We ran DFT-PBE on Mn3Fe4Co (No. 12) (remark: doubtful) and found that its electronic density of states near the Fermi level (within about 0.2 eV) is 0.901 states/eV per atom, its spin polarization near E_F is 49.41 % and its maximum site-projected spin moment is 2.373 Bohr magnetons.

When Ni2OF2 (No. 137) is calculated with PBE+U, the maximum site-projected spin moment is 1.790 Bohr magnetons.

We ran DFT (r2SCAN) on α′-NaV2O5 and found that its unit-cell edge length a is 3.593 Å, its unit-cell edge length b is 11.28 Å, its unit-cell edge length c is 4.783 Å, its theoretical density is 3.509 g/cm³ and its avg. NN distance r_NN is 1.820 Å. When it is measured, a = 11.316, b = 3.611, c = 4.797 Å (alpha' high-temperature orthorhombic, 300 K, X-ray diffraction, on the paper's own axes). When NaV2O5 (α', Pmn21) is measured, the density is 3.47 g/cm³ (X-ray density from lattice constants).

When CdMg6Se3Te4 (No. 160) is calculated with DFT (r2SCAN), the harmonic mean of the directional hole effective masses is 0.415 m0.

When Ti4Ni4GeSi3 (No. 6) is calculated with DFT-PBEsol, the cell volume per atom is 13.0 Å^3/atom.

We ran hybrid DFT (HSE06) on wurtzite InP (No. 186) and found that its calculated minimum vertical band gap is 1.533 eV. As measured, InP (P63mc) has a band gap of 1.42 eV (nanostructure, 300 K, photoluminescence).

When Li6CdCl8 (No. 225) is calculated with HSEsol, the calculated minimum vertical band gap is 5.517 eV.

When Ir is calculated with DFT (LDA), the elastic stiffness c44 is 297.1 GPa, the Voigt-Reuss-Hill Poisson ratio ν_VRH is 0.242, the polycrystalline longitudinal elastic wave velocity v_l is 5.690 km s⁻¹, the S-wave velocity of the polycrystalline material is 3.320 km s⁻¹ and the Debye temperature Θ_D from the average sound velocity is 456.7 K. As measured, it has a C44 of 256 GPa (single crystal, 300 K), a Poisson's ratio of 0.26 (fcc, 293 K), a longitudinal speed of sound of 5.444 km/s (298 K, quasi-isotropic), a transverse speed of sound of 3.145 km/s (298 K, quasi-isotropic) and a Debye temperature of 420 K (cubic).